DFT results

Compound	Space group	System	Method	Remark	Calculated direct gap E<sub>g</sub>,dir [eV]	measured
monoclinic ordered Ge<sub>0.5</sub>Si<sub>0.5</sub>O<sub>2</sub>	P2<sub>1</sub>, #4	-	HSE06@PBE	-	5.875	-
Mg2CaCl6	C2/m	-	PBEsol+D3(BJ)	-	4.926	-
monoclinic ordered Sb<sub>2</sub>Se<sub>1.5</sub>Te<sub>1.5</sub>	Cm, #8	2D sheet, layer number N = 1	HSE06@PBE	-	1.223	-
B2NP	P3m1	(11-20) surface, 5.8 Å film	HSE06	-	1.829	-
GeSb2Se2Te2	R3m	-	HSE03	doubtful: the step to a band edge, which was taken from another method's bands, may not hold here	0.591	-
orthorhombic Ge3 Si2 Sn1	Imm2, #44	-	HSEsol	-	1.112	-
(100)-oriented orthorhombic Cd4 S3 Se2 Zn1 surface	Imm2, #44	slab thickness = 6.2 Å	PBEsol	-	1.724	-
(11-20)-oriented trigonal silver gallium oxide surface	P3m1, #156	slab thickness = 4.8 Å	WC	doubtful: the cells may differ in a second way, such as a distortion that only some of them made, so their differences needn't come from the stated change	1.185	bulk AgGaO2 (Pna21): band gap = 2.19 eV (powder)
monoclinic antimony trisulfide	C2/m, #12	2D sheet, 2L	PBE+D3(BJ)	-	1.037	bulk Sb2S3 (Pnma): smallest direct gap = 1.72 eV (single crystal, direct, optical absorption)
(11-20)-oriented trigonal ordered GaP<sub>0.5</sub>As<sub>0.5</sub> surface	P3m1, #156	slab thickness = 3.9 Å	PBEsol+D3(BJ)	-	1.904	GaP0.5As0.5 (alloy, F-43m): smallest direct gap = 2.04 eV (polycrystal, 1e+17 carriers per cm³, 300 K, electroreflectance)
(10-10)-oriented trigonal Al5 Ga1 N6 surface	P31m, #157	slab thickness = 9.4 Å	HSE06@PBE	-	4.111	-
(0001)-oriented 4H-germanium surface	-	13.4 Å slab, dangling bonds saturated with H	PBEsol	-	0.206	-
(0001)-oriented β-germanium nitride surface	P6<sub>3</sub>/m, #176	slab thickness = 4.6 Å	PBE0@PBE	-	2.247	-
4H-tin disulfide	-	2D sheet, 2L	LDA	-	1.496	bulk SnS2 (CdI2 type, P-3m1): smallest direct gap = 2.88 eV (single crystal, forbidden direct transitions, optical absorption)
(001)-oriented cubic ordered InP<sub>0.5</sub>As<sub>0.5</sub> surface	P2<sub>1</sub>3, #198	slab thickness = 7.4 Å	PBE	doubtful: the cells may differ in a second way, such as a distortion that only some of them made, so their differences needn't come from the stated change	1.232	-
(100)-oriented orthorhombic titanium orthosilicate surface	Cmmm, #65	slab thickness = 12.5 Å	HSE06	-	2.774	-
orthorhombic Ge1 Hg2 O4	Fddd, #70	-	optB88-vdW	-	1.095	-
Sc3Al2N5	Immm	(010) surface, 6.6 Å film	PBEsol	-	0.828	-
GeSnO4	P21/c	(001) surface, 5.1 Å film	PBE+D3	-	1.125	-
AgCl	-	(001) film, about 11 Å thick, with Na for the outermost Ag	HSE06@PBE	-	4.749	-
ilmenite-type magnesium titanate	-	-	PBE	-	3.656	band gap = 3.7 eV (298 K)
orthorhombic ordered In<sub>0.4</sub>Ga<sub>0.6</sub>P	Imm2, #44	-	PBE0@PBE	-	2.277	In0.4Ga0.6P (alloy, F-43m): optical gap = 1.85 eV (approximate, 3.5-4 nm film made by ion implantation on GaP(111), optical absorption)
(010)-oriented monoclinic ordered Ga<sub>0.25</sub>Al<sub>0.75</sub>N surface	Cm, #8	slab thickness = 7.9 Å	PBE	-	2.363	Ga0.25Al0.75N (alloy, wurtzite, P63mc): band gap = 5.25 eV (film, 300 K, deep-UV photoluminescence)
scheelite-type calcium molybdate	I4<sub>1</sub>/a, #88	-	HSE06@PBE	-	5.205	band gap = 3.87 eV (powder, optical band gap)